We ran WC on monoclinic Sb2Ga2S5Se (C2) (remark: doubtful: it includes the strain energy of another functional's geometry) and found that its formation energy per atom is -0.35 eV/atom.
We ran DFT (PBEsol) on cubic perovskite SmNiO3 (started as P4/mmm) (remark: doubtful: the cell's symmetry or starting geometry may have kept it from a lower structure) and found that its cell parameter a is 3.729 Å.
We ran GLLB-SC on InGa5P2As4 (Pm) (-1.2% biaxial strain in the (001) plane) and found that its computed minimum direct band gap is 1.105 eV.
When trigonal IrNi3Ag6Al2 (P3m1) is calculated with AM05, the near-Fermi-level density of states (DOS, window half-width ≈ 0.4 eV) is 0.629 states/eV per atom.
We ran r2SCAN+rVV10 on rhombohedral Sc2Ge3S3Te3 (R3m) and found that its cell parameter a is 3.880 Å, its lattice parameter c is 63.33 Å, its density ρ is 4.748 g/cm3 and its nearest-neighbor distance averaged over all atoms is 2.649 Å.
We ran DFT (PBEsol) on NbS (P-6m2) (-1% biaxial strain in the (10-10) plane) and found that its near-Fermi-level density of states (DOS, window half-width ≈ 0.2 eV) is 0.580 states/eV per atom, its mean magnitude of the group velocity on the Fermi surface is 5.928 10⁵ m/s, its ΔE vs. the undeformed cell is 3.797 meV atom⁻¹ and its mean in-plane stress σ∥ (positive = tensile) is -3.929 GPa.
When C54-TiSi2 is calculated with r2SCAN meta-GGA, the longest Ti bond length in the first coordination shell is 2.780 Å.
As measured, C5H5N3O (P-1) at ambient pressure has a volume of 9.62 Å³/atom (122 K, diffraction). We ran rVV10 on C5H5N3O (P-1) (at 6 GPa) and found that its V/N is 7.7 A^3/atom.